Simulation summary

We ran r²SCAN+U on BiU3O4 (P4/mmm) and found that its net spin moment is 0.92 μB/atom.

We ran r²SCAN+U+rVV10 on Rb₂FeSnCl₆ (Immm) and found that its net spin moment is 0.00 μB/atom.

When Sc₃CrC₄ (Immm) is calculated with DFT (r2SCAN), the net spin moment is 0.00 μB/atom.

We ran r²SCAN+rVV10 on K₄Pa₃PuTe₈ (R3̄m) and found that its net spin moment is 0.69 μB/atom.

We ran DFT (r2SCAN) on Ba₆RuAg (P3̄1c) and found that its net spin moment is 0.09 μB/atom.

When V₄AuC₂S (P6̄m2) is calculated with DFT (r2SCAN), the net spin moment is 0.00 μB/atom.

We ran r²SCAN+rVV10 on C₁₅H₁₅Hf (P6₃/m) and found that its net spin moment is 0.03 μB/atom.

When Na₂PbTcCl₈ (P2/m) is calculated with r²SCAN+rVV10, the net spin moment is 0.00 μB/atom.

We ran DFT (r2SCAN) on ZrMn₂SiC (Cmcm) and found that its net spin moment is 0.00 μB/atom.

When Ba₃NpNb₂O₉ (P3̄m1) is calculated with DFT (r2SCAN), the net spin moment is 0.00 μB/atom.

When Rb3HgF6 (P21/c) is calculated with DFT (r2SCAN), the net spin moment is 0.00 μB/atom.

We ran DFT (r2SCAN) on Sc₄TcTl₃ (P4/mmm) and found that its net spin moment is 0.00 μB/atom.

We ran r²SCAN+U+rVV10 on Pb2Cu10O4(SeO3)4Cl7 (Cm) and found that its net spin moment is 0.08 μB/atom.

When FrUCl₅ (C2/m) is calculated with r²SCAN+U, the net spin moment is 0.00 μB/atom.

We ran DFT (r2SCAN) on Fe₅Si (C2/m) and found that its net spin moment is 2.07 μB/atom.

When C14 NbCo₂ (P6₃/mmc) is calculated with DFT (r2SCAN), the net spin moment is 1.27 μB/atom.

When Y2Ta4Co3C3 (C2/c) is calculated with DFT (r2SCAN), the net spin moment is 0.11 μB/atom.

When CsFeInCl6 (C2) is calculated with r²SCAN+U+rVV10, the net spin moment is 0.44 μB/atom.

We ran DFT (r2SCAN) on WFeRuZn (F4̄3m) and found that its net spin moment is 0.00 μB/atom.

When Ag₂CuPuO₆ (C2/m) is calculated with DFT (r2SCAN), the net spin moment is 0.10 μB/atom.

We ran r²SCAN+U on α-NaFeO2 (R-3m) and found that its net spin moment is 0.00 μB/atom. In experiments on NaFeO2 (R-3m), the saturation moment per atom is 1.25 μB (in a saturating field, pulsed-field magnetization to 25 T).

When Ba₂CeScO₆ (I4/m) is calculated with DFT (r2SCAN), the net spin moment is 0.10 μB/atom.

We ran r²SCAN+U on Ca₄Al₃CrSiBO₁₄ (P1) and found that its net spin moment is 0.08 μB/atom.

We ran DFT (r2SCAN) on Li₂ScNpS₄ (P2/m) and found that its net spin moment is 0.50 μB/atom.